Calculated properties

ordered MgS₀.₅Te₀.₅ in P3m1 by DFT (PBEsol) → atomic volume 27.5 Å³/atom
TaTiC₂ in R3m by PET-OMAD-S (machine-learned potential) → atomic volume 13.4 Å³/atom
Ga₂InAs₂Sb in P3m1, [1-100] axis strained uniaxially by -2.4% by PBE+D3(BJ) → atomic volume 27.0 Å³/atom
In₂Pt₈As in P4/mmm by DFT (PBE) → atomic volume 16.8 Å³/atom
V3Co2NiSi3 in P3m1, +1.6% uniaxial strain along [1-100] by DFT (r2SCAN) → atomic volume 13.4 Å³/atom
Sn₂Cu₃Ag₃ in Pm, [010] axis strained uniaxially by +0.75% by PET-OMAD-S (machine-learned potential) → atomic volume 16.0 Å³/atom
FeSi-type osmium monosilicide in P2₁3 by DFT (PBE) → atomic volume 13.8 Å³/atom; vs measured: volume 13.22 Å³/atom (diffraction)
GaAsP₂S₆ in R3 by DFT (LDA) → atomic volume 21.0 Å³/atom
CuNa₃I₄ in R-3m by DFT (PBE) → atomic volume 31.5 Å³/atom
NbLiSe₃ in R-3c, pressurized to 1 GPa by vdW-DF-cx → atomic volume 22.0 Å³/atom
WC-type niobium nitride, [0001] axis strained uniaxially by +1% by DFT (LDA) → atomic volume 10.5 Å³/atom; vs measured: unstrained NbN (P-6m2): volume 10.44 Å³/atom (diffraction)
AlB2-type titanium diboride, pressurized to 8 GPa by CHGNet 0.3.0 (machine-learned potential) → atomic volume 8.3 Å³/atom; vs measured: TiB2 (P6/mmm) at ambient pressure: volume 8.59 Å³/atom (diffraction)
Al3PSb2 in Imm2 by r2SCAN+D3(BJ) → atomic volume 25.8 Å³/atom
LuScO2Cl2 in P4mm by SevenNet-l3i5+D3(BJ) (machine-learned potential) (remark: doubtful: it relaxed to a cell whose proportions differ from the given one's by over 8%) → atomic volume 15.0 Å³/atom
PSe in P-3m1 by PBE+D3(BJ) → atomic volume 19.3 Å³/atom
CoCdO₂ in R-3m, (0001) in-plane biaxial strain of +3.6% by PET-OMat-S (machine-learned potential) → atomic volume 12.1 Å³/atom
NaCl-type zinc selenide by DFT (LDA) → atomic volume 17.6 Å³/atom; vs measured: ZnSe (F-43m): volume 22.55 Å³/atom (diffraction)
CuGe3Se3Te in P4/mmm by DFT (PBEsol) → atomic volume 21.0 Å³/atom
CuAl2-type chromium diantimonide, spin-paired calculation by DFT (PBE) → atomic volume 19.6 Å³/atom; vs measured: CrSb2 (Pnnm): volume 22.59 Å³/atom (diffraction)
1T-platinum diselenide in P-3m1 by rev-vdW-DF2 → atomic volume 20.6 Å³/atom; vs measured: volume 20.18 Å³/atom (diffraction)
AlB2-type hafnium diboride in P6/mmm, (0001) in-plane biaxial strain of +0.8% by PW91 → atomic volume 10.1 Å³/atom; vs measured: unstrained HfB2 (P6/mmm): volume 9.90 Å³/atom (diffraction)
InVLu in Fmm2, (010) in-plane biaxial strain of -0.75% by DFT (PBEsol) → atomic volume 20.4 Å³/atom
titanium aluminum carbide 312 MAX phase by DFT (PBE) → atomic volume 12.8 Å³/atom
Ni₄La₇B₉ in C2/m by DFT (PBE) → atomic volume 18.8 Å³/atom
ordered In₀.₂Ga₀.₆Al₀.₂Sb₀.₂As₀.₈ in Cm by MACE-MPA-0 (machine-learned potential) → atomic volume 26.0 Å³/atom
PtNa₂Si₂ in P-3m1 by DFT (PBE) → atomic volume 29.6 Å³/atom
InGa in C2/m by DFT (PBEsol) → atomic volume 22.2 Å³/atom
BaNiF₄ (barium nickel fluoride) in Cmc2₁, [100] axis strained uniaxially by -1.5% by DFT (PBEsol) → atomic volume 14.2 Å³/atom; vs measured: unstrained BaNiF4 (Cmc21): volume 14.59 Å³/atom (296 K, diffraction)
InSc₃O₆ in R3, [0001] axis strained uniaxially by -3.6% by DFT (PBE) → atomic volume 12.1 Å³/atom
rocksalt calcium selenide in Fm-3m by DFT (r2SCAN) → atomic volume 26.1 Å³/atom
SiIn in I-4m2 by PET-OMAD-S (machine-learned potential) → atomic volume 20.7 Å³/atom
NiCoB₂ in Pmn2₁, [100] axis strained uniaxially by -0.5% by PET-OMat-S (machine-learned potential) → atomic volume 7.9 Å³/atom